First-principles data

| Formula | Space group | Theory | Volume per atom [Å³ per atom] | expt. |
|---|---|---|---|---|
| BiAlSe₂ | C2/c, no. 15 | r²SCAN+rVV10 | 24.9 | - |
| Li4Pt3O8 | R-3m | DFT (r2SCAN) | 10.6 | - |
| Mg₈Ag₂Ga | Immm, no. 71 | DFT (r2SCAN) | 20.2 | - |
| CuMoF6 | I4/mmm | r²SCAN+U | 15.6 | - |
| TlBeMnTe₃ | Cmcm, no. 63 | r²SCAN+rVV10 | 26.7 | - |
| La₅ZnPb₃ | P6₃/mcm, no. 193 | DFT (r2SCAN) | 32.4 | - |
| Fe₄Pd₁₅Sn | P4/mmm, no. 123 | DFT (r2SCAN) | 14.7 | - |
| CaZnSiO4 | Cmcm | DFT (r2SCAN) | 12.0 | - |
| Co₄IrGa₅ | P4/mmm, no. 123 | DFT (r2SCAN) | 12.1 | - |
| Ba₂CuMgV₂F₁₄ | C2/c, no. 15 | r²SCAN+U | 13.2 | - |
| Ta₂Fe₃Ga | P6₃/mmc, no. 194 | DFT (r2SCAN) | 13.7 | - |
| Sr₃CaIr | C2/c, no. 15 | r²SCAN+rVV10 | 41.4 | - |
| CsKIn₂Cl₄ | P2/m, no. 10 | r²SCAN+rVV10 | 34.0 | - |
| FeV3S6 | R-3 | DFT (r2SCAN) | 17.2 | - |
| NbW₄Mo₃ | Pmmm, no. 47 | DFT (r2SCAN) | 16.0 | - |
| C₂H₆MnO₆S | Fddd, no. 70 | r²SCAN+U+rVV10 | 9.0 | volume 9.26 Å³/atom (291 K, diffraction) |